Computed values

Q: What does PBEsol give for NiAgIn2 in Imm2?
A: The atomic volume is 18.3 Å3/atom.

Task: estimate the PBEsol result for MgZnGa in No. 12.
Answer: atomic volume 17.4 Å3/atom

Q: What does PBEsol give for IrNi$_3$Pd$_2$ in No. 38?
A: The atomic volume is 12.7 Å3/atom.

In the lab, Lu2Si2O7 (C2/m) shows a volume of 12.51 Å³/atom (293 K, diffraction).
Q: What does SevenNet-0 (machine-learned potential) give for Lu$_2$Si$_2$O$_7$ in No. 12?
A: The atomic volume is 12.7 Å3/atom.

Task: estimate the SCAN+rVV10 result for BeHg$_2$ZnSeTe$_3$ in No. 6.
Answer: atomic volume 27.7 Å3/atom

Q: What does MACE-MPA-0 (machine-learned potential) give for ordered Hf$_{0.5}$Zr$_{0.5}$B$_2$ in No. 191?
A: The atomic volume is 10.2 Å3/atom.

Q: What does r2SCAN give for LaPd$_2$GaGe in No. 129?
A: The atomic volume is 19.5 Å3/atom.

Q: What does r2SCAN give for LaTi$_2$O$_6$ in No. 121?
A: The atomic volume is 12.8 Å3/atom.

Q: What does BLYP give for TiAg2F8 in P-3m1?
A: The atomic volume is 15.3 Å3/atom.

Task: estimate the r2SCAN result for Ag4SnSe5 in I4/m.
Answer: atomic volume 21.8 Å3/atom

Q: What does MACE-MPA-0 (machine-learned potential) give for Co$_3$Cu$_4$ in No. 160?
A: The atomic volume is 11.5 Å3/atom.

Task: estimate the rev-vdW-DF2 result for BaO$_{10}$ in No. 123.
Answer: atomic volume 17.3 Å3/atom

Task: estimate the r2SCAN result for Nb4AuSiC2 in P-6m2.
Answer: atomic volume 14.5 Å3/atom

Q: What does PBEsol give for ZnCd2HgTe4 in P-42m?
A: The atomic volume is 32.4 Å3/atom.

Task: estimate the rVV10 result for Ti$_2$WSeTe$_5$ in No. 8.
Answer: atomic volume 26.8 Å3/atom

Q: What does r2SCAN give for Ta$_4$W$_3$Mo$_4$ in No. 12?
A: The atomic volume is 16.4 Å3/atom.